First-principles data

* trigonal Ti2Os (P-3m1), (10-10) facet: r²SCAN work function 3.40 eV
* monoclinic LiAgCuMg4In2AlS10 (P21): the study of doping limits (r2SCAN, against HSE06's band edges) n-type doping limit (E_CBM − EF) 0.77 eV, VBM-referenced Fermi energy at the hole-doping limit 0.80 eV, min(n-type doping limit below CBM, p-type doping limit above VBM) 0.77 eV
* orthorhombic dirubidium selenide (Rb2Se) (Pnma): r²SCAN net magnetization 0.00 μ_B/atom
* orthorhombic BaCoN (Pnma), neutral N monovacancy: r²SCAN vacancy-induced Δμ_tot 0.06 μB
* monoclinic Ag7Ga6Te13 (C2): r²SCAN formation energy from the elements -0.31 eV per atom
* NaSrTeF (P4/nmm): r²SCAN G 20 GPa, Young's modulus (Y) 52 GPa
* hexagonal IrAl3 (P63/mmc): r²SCAN formation energy from the elements -0.75 eV per atom
* cubic AsS3 (I213): r2SCAN+rVV10 lowest hole effective mass in any crystal direction 2.92 m_e, largest principal effective mass of holes 2.92 m_e, abs(Ev↑ − Ev↓) 0.00 eV, vertical energy spacing from the valence band edge to the next band below 0.02 eV
* rhombohedral RbHf4Zr2TiN8 (R-3m): r²SCAN net magnetization 0.00 μ_B/atom
* tetragonal Sc4WRu5 (P4/m), (120) facet: r²SCAN E_surf 2.39 J m⁻²
* La2Ir2O7 (Imma): r²SCAN maximum magnetic moment on an individual atom 0.34 μB, net magnetization 0.00 T, absolute spin polarisation at the Fermi level 0.00 %, E(lowest non-FM order) − E(FM) -6 meV per magnetic atom
* triclinic MgFeRu3Os2Al2Si7 (P-1): r2SCAN+rVV10 bulk modulus B0 202 GPa
* Pb2InTe2Br (Cmcm): r2SCAN+rVV10 formation energy from the elements -0.52 eV per atom
* TiGe23N32 (C2/m), (20-1) surface: r²SCAN E_surf 2.22 J m⁻²
* tetragonal Hg2TiTe4 (I-4): HSE06 calculated Eg 0.75 eV
* Ba5O4Te (Cmcm): r²SCAN net magnetization 0.00 μ_B/atom
* trigonal Ho14Si4As13 (P-3m1): r²SCAN bulk modulus B0 84 GPa
* alpha-sodium trioxovanadate(V): PBEsol mass density 2.87 g/cm³, decomposition energy (negative if stable) -36 meV atom⁻¹ [experimental value: density 2.91 g/cm³ (α, monoclinic, single crystal, calculated from measured cell, X-ray density)]
* trigonal Sc6Sb3N5 (P-3m1): r²SCAN bulk modulus B0 118 GPa
* tetragonal FePd3 (P4/mmm): r²SCAN (remark: the magnetic order is undecided) net magnetization 0.00 μ_B/atom [experimental value: FePd3 (Cu3Au type (L1_2), Pm-3m): saturation moment per atom 0.975 μB]
* tetragonal Tl4TiO4 (I-4), (101) facet: r²SCAN E_surf 0.21 J m⁻²
* orthorhombic LiMg2Al2PTe4 (C2221): evGW0 calculated Eg 2.19 eV
* Zr2Ti3N6 (C2/m): PBEsol bulk modulus B0 244 GPa
* Fe2Ga (P4/mmm): r²SCAN net magnetization 0.00 μ_B/atom
* tetragonal Sc2Pt3Bi (P4/mmm): r²SCAN mass density 12.81 g/cm³, cohesive energy Ec 5.53 eV per atom, density of states at the Fermi level 0.313 per eV per atom
* rhombohedral Sr4Ti3GeO12 (R-3m), (11-26) facet: r²SCAN E_surf 1.20 J m⁻²
* In2(CN2)3 (R-3c), Sn on In's site: the study of a defect (r2SCAN, against HSE06's band edges, with one trapped carrier's self-interaction removed) formation energy of the defect with the Fermi level at mid-gap, under growth conditions that favour it 0.40 eV
* monoclinic iridium (Ir) (C2/m): r²SCAN volume per atom 14.6 Å^3/atom [experimental value: Ir (Fm-3m): volume 14.15 Å³/atom (diffraction)]
* orthorhombic Rb2CuTaTe4 (Fddd): r2SCAN+rVV10 G 6 GPa, Young's modulus (Y) 16 GPa
* tetragonal Ta3Pt (P4/nmm): revTPSS calculated Eg 0.00 eV [experimental value: Ta3Pt (A15, Pm-3n): band gap 0 eV (a metal, no gap)]
* hexagonal Hf2Ta6B6C5 (P-6m2): r²SCAN formation energy from the elements -0.73 eV per atom
* tetragonal LiIn5Se8 (P-42m): DD-r2SCANH with spin-orbit coupling DD-r2SCANH minimum direct gap minus fundamental gap 0.00 eV